{"compound": "CsLaTe2", "space_group": "R3m, No. 160", "method": "rVV10", "calculated band gap [eV]": 1.6}
{"compound": "MgSr2Zn", "space_group": "Fm-3m", "method": "MACE-MPA-0 (machine-learned potential)", "shear modulus (Hill average) [GPa]": 14.38, "Young's modulus (Hill average) [GPa]": 35.15, "elastic constant C11 [GPa]": 34.78, "elastic constant C12 [GPa]": 14.19, "elastic constant C44 [GPa]": 18.00, "Poisson's ratio (Hill average)": 0.222}
{"compound": "HNaO", "space_group": "Cmc21, No. 36", "method": "r²SCAN", "remark": "without LO-TO splitting", "highest zone-center phonon frequency [cm⁻¹]": 3667}
{"compound": "AlCo2Ga2Ir", "space_group": "I4mm, No. 107", "method": "HSE", "density of states within about 0.4 eV of the Fermi level [states/eV per atom]": 0.288, "spin polarisation near the Fermi level [%]": -30.80, "largest spin moment on one atom [μB]": 1.340}
{"compound": "3R-MoSe2", "space_group": "R3m", "system": "-3% uniaxial strain along [11-20]", "method": "rVV10", "calculated band gap [eV]": 0.8, "experiment": "MoSe2 (3-layer polytype, R3m): optical gap 1.4 eV (nanostructure, 2 layers, 4 K, photoluminescence)"}
{"compound": "Ga3O7V", "space_group": "R3m, No. 160", "system": "+2% biaxial strain parallel to (11-20)", "method": "r²SCAN", "strain normal to the (11-20) plane [%]": -2.045}
{"compound": "Ta2SiP3", "space_group": "P-4m2", "system": "on the lattice of Hf2SiP3", "method": "r²SCAN", "resistivity at 300 K [μΩ cm]": 45}
{"compound": "HfN3RuV", "space_group": "Imm2, No. 44", "method": "GGA-PBEsol", "density of states within about 0.2 eV of the Fermi level [states/eV per atom]": 0.431}
{"compound": "GaMgPdZr", "space_group": "F-43m, No. 216", "method": "r²SCAN", "calculated band gap [eV]": 0.0}
{"compound": "CaMg3Sc2Ag6", "space_group": "I4mm", "method": "GAM", "volume [Å³ per atom]": 21}
{"compound": "Al6Ti2Zr", "space_group": "P6/mmm, No. 191", "method": "PET-OMat-S (machine-learned potential)", "elastic constant C44 [GPa]": 71.35, "Poisson's ratio (Hill average)": 0.261, "longitudinal speed of sound in a polycrystal [km/s]": 6.783, "transverse speed of sound in a polycrystal [km/s]": 3.858, "elastic Debye temperature [K]": 497.7}
{"compound": "CoFeSiW", "space_group": "F-43m, No. 216", "method": "LDA", "density of states within about 0.2 eV of the Fermi level [states/eV per atom]": 1.120, "mean Fermi velocity [10⁵ m/s]": 2.128, "spin polarisation near the Fermi level [%]": -38.59, "largest spin moment on one atom [μB]": 1.141}
{"compound": "chalcopyrite silver gallium disulfide", "space_group": "I-42d, No. 122", "method": "HSE", "volume [Å³ per atom]": 22, "experiment": "volume 21.30 Å³/atom (diffraction)"}
{"compound": "HfNiBi", "space_group": "F-43m", "system": "+1.5% biaxial strain in the (110) plane", "method": "mBEEF", "volume [Å³ per atom]": 20}
{"compound": "AgLaOSe", "space_group": "P4/nmm, No. 129", "method": "r2SCAN+D3(BJ)-ATM", "remark": "without LO-TO splitting", "highest zone-center phonon frequency [cm⁻¹]": 440}
{"compound": "CoB2", "space_group": "P63/mmc", "method": "HSEsol", "lowest optical phonon at the zone centre (negative if imaginary) [cm⁻¹]": 267.7}